CaSc2O4 [Pnma]
functional: r2SCAN
average volume per atom: 11.7 Å³/atom
expt.: volume 12.20 Å³/atom (diffraction)